Simulation summary

Ca6PtAg (space group No. 38), +2.25% [010] uniaxial strain / r2SCAN+SOC / calculated band gap 0.0 eV
Ti2Ga (space group No. 71) / r²SCAN / E_form -0.4 eV/atom [experiment: Ti2Ga (P63/mmc): formation enthalpy = -117 kJ/mol (powder, 298 K, direct synthesis calorimetry)]
AlB2N3 (space group No. 156), under 1.5 GPa pressure / PET-OMAD-S (machine-learned potential) / average volume per atom 7 Å³/atom
CsAgBr2 (space group No. 129) / LDA / calculated band gap 1.5 eV
Li2MgHgF6 (space group No. 146) / optB86b-vdW (remark: doubtful) / harmonic mean of the directional hole effective masses 3.590 m₀
YZrSnC (space group No. 187) / PBEsol / second-order elastic constant C33 206.2 GPa / second-order elastic constant C44 67.16 GPa / VRH Poisson's ratio 0.236 / longitudinal acoustic velocity (polycrystalline average) 5.543 km/s / v_t (polycrystal) 3.259 km/s / elastic Debye temperature θ_D 400.4 K
RbVN2 (space group No. 227) / PET-OMAD-S (machine-learned potential) / Hill-averaged shear modulus G_H 35.67 GPa / Hill Young's modulus E_H 96.59 GPa / second-order elastic constant C11 138.3 GPa / second-order elastic constant C12 96.03 GPa / second-order elastic constant C44 50.68 GPa / VRH Poisson's ratio 0.354
Ga7P4As3 (space group R3m) / EV93 / calculated minimum direct band gap 1.572 eV